{"compound": "beta-Ge3N4", "space_group": "P63/m", "method": "r2SCAN", "atomic volume [Å3/atom]": 12.3}
{"compound": "strontium dinitrate", "space_group": "Pa-3", "system": "at the r2SCAN geometry", "expt.": "refractive index = 1.5665 (cubic, at 589 nm)", "method": "r²SCAN with independent particles and HSE06's gap, at 589 nm", "optical index n": 1.66, "n_max − n_min": 0.000}
{"compound": "rubidium tetrachlorocuprate(II)", "space_group": "Cmce", "method": "revPBE", "magnetic moment per atom [μB/atom]": 0.14}
{"compound": "phenakite-type lithium orthomolybdate", "method": "revPBE", "remark": "of the electrons alone, at long wavelengths", "optical index n": 1.65, "n_max − n_min": 0.00776}
{"compound": "Tl4Ta2S11", "space_group": "P-1", "expt.": "volume = 25.74 Å³/atom (diffraction)", "method": "optB86b-vdW", "atomic volume [Å3/atom]": 25.6}
{"compound": "cubanite (CuFe2S3)", "space_group": "Pnma", "method": "B3LYP", "theoretical minimum direct band gap [eV]": 2.23}
{"compound": "Mn2ZnAs2", "space_group": "P-3m1", "expt.": "a = 4.099, c = 6.572 Å (diffraction)", "method": "AM05", "length of lattice vector a [Å]": 3.835, "c-axis lattice parameter [Å]": 6.542}
{"compound": "BaTiSi3O9", "space_group": "P-6c2", "method": "SCAN", "rigidity modulus μ of the isotropic aggregate [GPa]": 63.8, "polycrystalline Young's modulus E [GPa]": 162, "effective isotropic Poisson ratio": 0.268, "c11 [GPa]": 192, "c12 [GPa]": 62.1, "c13 [GPa]": 80.6}
{"compound": "RbY(TeO3)2", "space_group": "Pnma", "expt.": "volume = 17.90 Å³/atom (298 K, diffraction)", "method": "HSEsol", "atomic volume [Å3/atom]": 17.6}
{"compound": "cubic barium metastannate", "space_group": "Pm-3m", "system": "at the r2SCAN geometry", "expt.": "band gap = 2.99 eV (cubic perovskite, single crystal, 298 K, indirect, melt-grown, undoped, optical absorption)", "method": "HSE06 with spin-orbit coupling", "theoretical band-gap energy [eV]": 2.51}
{"compound": "rocksalt niobium(IV) carbide", "space_group": "Fm-3m", "expt.": "volume = 11.16 Å³/atom (diffraction)", "method": "revTPSS", "atomic volume [Å3/atom]": 11.2}
{"compound": "rhombohedral caesium germanium chloride", "space_group": "R3m", "system": "using the r2SCAN-rVV10 relaxed structure", "method": "r²SCANh", "theoretical band-gap energy [eV]": 2.51}
{"compound": "C15 HfCo2", "space_group": "Fd-3m", "expt.": "a = 6.896 Å (C15, 298 K)", "method": "r2SCAN", "length of lattice vector a [Å]": 6.890}
{"compound": "rocksalt indium(II) telluride", "method": "HSEsol", "remark": "the same as its TO mode, since it is a metal in this method", "Γ-point LO phonon wavenumber [1/cm]": 85.9}
{"compound": "Hf3Si2", "space_group": "P4/mbm", "method": "BEEF-vdW", "atomic volume [Å3/atom]": 18.1}
{"compound": "CsBi3Se5", "space_group": "Pnma", "method": "HSE06+D3", "enthalpy of formation [eV atom⁻¹]": -0.65}
{"compound": "iridium(IV) oxide", "space_group": "P4_2/mnm", "expt.": "formation enthalpy = -242.7 kJ/mol (298.15 K)", "method": "r²SCANh", "enthalpy of formation [eV atom⁻¹]": -0.92}
{"compound": "defect chalcopyrite ZnGa2S4", "space_group": "I-4", "method": "LAK", "enthalpy of formation [eV atom⁻¹]": -0.97}
{"compound": "tetragonal cerium dicarbide", "expt.": "a = 3.881, c = 6.487 Å (C11_a)", "method": "PBE+D3", "length of lattice vector a [Å]": 3.730, "c-axis lattice parameter [Å]": 6.271}
{"compound": "AlB2-type MgB2", "space_group": "P6/mmm", "expt.": "Debye temperature = 920 K (calorimetric, effective value from 300 K specific heat)", "method": "r2SCAN", "longitudinal elastic wave velocity [km s⁻¹]": 11.0, "transverse acoustic velocity [km s⁻¹]": 6.92, "Debye temperature [K]": 1041}
{"compound": "rocksalt hafnium(IV) carbide", "expt.": "C44 = 180 GPa", "method": "HSE06", "c33 [GPa]": 533, "c44 [GPa]": 195, "c66 [GPa]": 195}
{"compound": "CrOCl", "space_group": "Pmmn", "method": "LDA", "c33 [GPa]": 34.8, "c44 [GPa]": 13.2, "c66 [GPa]": 37.0}
{"compound": "orthorhombic antimony(III) selenide", "space_group": "Pnma", "expt.": "volume = 26.92 Å³/atom (diffraction)", "method": "r²SCAN-L", "atomic volume [Å3/atom]": 29.5}
{"compound": "calcium wolframate", "space_group": "I4_1/a", "method": "HSEsol", "theoretical band-gap energy [eV]": 5.78}